r2SCAN gives the (10-11) surface of Ti7Cr6 [R-3m] (8.2 Å film) a work function φ of 3.8 eV. r2SCAN predicts that the inverse perovskite Ba3SiO(001) surface (11.1 Å film) has a calculated energy gap of 0.3 eV. Experiment gives bulk Ba3SiO (orthorhombic inverse perovskite, Pnma) a band gap of 0.62 eV (ceramic, 300 K, diffuse reflectance). r2SCAN gives HgCu2SiS2Te2 [C2] an a of 12.30 Å, a b of 5.821 Å and a lattice constant c of 5.802 Å. Stillinger-Weber (force field) predicts that Hg3Cd2STe4 [Cm] has a modulus of rigidity (Hill average) of 17.54 GPa, a Young's modulus (Voigt–Reuss–Hill average) of 46.75 GPa, a Poisson's ratio (Hill) of 0.333, an isotropic aggregate VP of 3.129 km s⁻¹, a polycrystalline transverse sound velocity of 1.566 km s⁻¹ and a Debye temperature ΘD from the average sound velocity of 165.1 K. PBEsol predicts that Ge replacing S in chalcopyrite AlCuS2 (1 in 16) (remark: doubtful) has a total spin magnetic moment of the cell of 0.222 μ_B and a max. atomic spin moment ms of 0.043 μ_B. TASK gives Cu replacing Sn (4-fold site) in Sn2CdMg3O6 [Pm] (1 in 4) (remark: doubtful) a calculated largest energy gap near the Fermi level of 1.092 eV. r²SCAN+SOC predicts that Ag replacing Zn in ZnPt6Sc [P4/mmm] (1 in 4) (remark: doubtful: it includes the strain energy of another functional's geometry) has an energy of substitution of 1.7 eV. r2SCAN gives Al2Sc3Lu3N [Fmm2] a polycrystalline transverse sound velocity of 2.866 km s⁻¹ and a Debye temperature ΘD from the average sound velocity of 343.8 K. PET-MAD-S 1.6+D3(BJ) (machine-learned potential) gives the AgBSe2(110) surface [I-42d] (6.0 Å film) a surface formation energy of 0.4 J/m². r2SCAN gives Ni replacing Fe in D019 Fe3Ge (5.56% Ni) an a of 5.161 Å, a lattice constant c of 4.227 Å, a mean distance between the dopant and its 12 nearest neighbours of 2.576 Å and a ΔV/V (per-atom volumes) of -0.373 %. TM gives Pb replacing Al in H-phase AlTi2C (12.5% Pb) a density of electronic states g(E) within roughly 0.4 eV on either side of the Fermi level of 0.364 states/eV per atom. r²SCAN+D3(BJ)-ATM predicts that the CuLaSrTe3(010) surface [P2_1/m] (8.7 Å film) has a calculated direct band gap of 1.571 eV. HSE06 predicts that Cd replacing Nb (site 2 of 2) in monoclinic Nb6C5 [C2/m] (1 in 18) has an energy of substitution of 4.9 eV. BEEF-vdW predicts that O replacing N (site 4 of 7) in Ti4Zr2HfN7 [R3m] (4.76% O) has a density of electronic states g(E) within roughly 0.4 eV on either side of the Fermi level of 0.394 states/eV per atom. r2SCAN gives TiSn3S7Se [R3m] an a of 7.453 Å and a lattice constant c of 17.47 Å. PET-OMat-S (machine-learned potential) predicts that Ga5InPAs5 [Cm] has a modulus of rigidity (Hill average) of 35.78 GPa, a Young's modulus (Voigt–Reuss–Hill average) of 89.13 GPa, a highest Γ-point phonon frequency of the simulation cell of 324.9 cm-1, a Poisson's ratio (Hill) of 0.245, a theoretical Vickers hardness (Hv, empirical model) of 5.403 GPa and an isotropic aggregate VP of 4.624 km s⁻¹. HSE06 predicts that In substituting for Ag (10-fold site) in Ag3Te2 [P2] (1 in 18) has a density of electronic states g(E) within roughly 0.4 eV on either side of the Fermi level of 0.366 states/eV per atom. r²SCAN+SOC gives the Pd2AsTe(11-20) surface [P-6m2] (7.9 Å film) a density of electronic states g(E) within roughly 0.2 eV on either side of the Fermi level of 0.479 states/eV per atom. r2SCAN gives the Au3BaSi(11-20) surface [R3m] (13.5 Å film) (remark: doubtful: the cells may differ in a second way, such as a distortion that only some of them made, so their differences needn't come from the stated change) a work function φ of 3.8 eV. PBEsol predicts that SnSO5 [C2/c] has a formation energy from the elements of -1.5 eV per atom. MS1 predicts that the (010) surface of Sc2Te3 [C2/m] (18.2 Å film) has an E_vac − E_VBM of 4.9 eV. PBEsol gives Zr replacing Ta (site 3 of 3) in VTiTa3C5 [R3m] (1 in 12) (remark: doubtful: the cells may differ in a second way, such as a distortion that only some of them made, so their differences needn't come from the stated change) an energy of substitution of -0.4 eV. HSE06 gives a neutral Ga vacancy in GaZr2N [R3m] (28-atom cell, from the pure elements) (remark: doubtful: it includes the strain energy of another functional's geometry) a formation enthalpy of 3.1 eV. PBEsol gives Cs2CdNiF6 [Fm-3m] (remark: not the ground state) a magnetization M of 0.2 μ_B/atom. HSE06 predicts that a neutral O vacancy (site 2 of 7) in Zn4CdMg2O7 [R3m] (42-atom cell) has a calculated largest energy gap near the Fermi level of 1.269 eV and a calculated highest occupied to lowest unoccupied eigenvalue gap of 1.269 eV. r2SCAN gives Ga replacing Sn in SnSi3 [C2/m] (12.5% Ga) a density of electronic states g(E) within roughly 0.4 eV on either side of the Fermi level of 0.115 states/eV per atom. MS1 gives AlNi2Si2Ge [P2_1] a density of electronic states g(E) within roughly 0.4 eV on either side of the Fermi level of 0.210 states/eV per atom. HSE06+D3(BJ) predicts that Lu replacing Nb (site 2 of 2) in NbSe2 [P6_3/mmc] (1 in 12) has a density of electronic states g(E) within roughly 0.4 eV on either side of the Fermi level of 0.488 states/eV per atom. LDA gives the wurtzite MnTe(11-20) surface (4.4 Å film) (remark: not the ground state) a calculated energy gap of 0.3 eV. Experiment gives MnTe (P63mc) a band gap of 2.5 eV (film, 100 nm, Tauc plot from transmittance and reflectance). r2SCAN predicts that Zn replacing Mg in trirutile-type Bi2MgO6 (1 in 4) has an a of 4.846 Å, a lattice constant c of 9.768 Å, a mean distance between the dopant and its 6 nearest neighbours of 2.085 Å and a ΔV/V (per-atom volumes) of 0.196 %. LDA gives a sheet of HfSTe [P2/m] (4 layers) a work function φ of 5.3 eV. SG4 predicts that a (001)-oriented slab of ZnZr2C (about 9 Å thick (on the ordered crystal's own axes), with Cd for the outermost Zn) has a density of electronic states g(E) within roughly 0.2 eV on either side of the Fermi level of 0.554 states/eV per atom.